Calculated properties

Au2Nb3 [I4/mmm] (+3% uniaxial strain parallel to [100]) was studied in r2SCAN, where its volume equals 17.8 Å³ per atom. Measurements on unstrained Au2Nb3 (I4/mmm) find a volume of 17.34 Å³/atom (diffraction).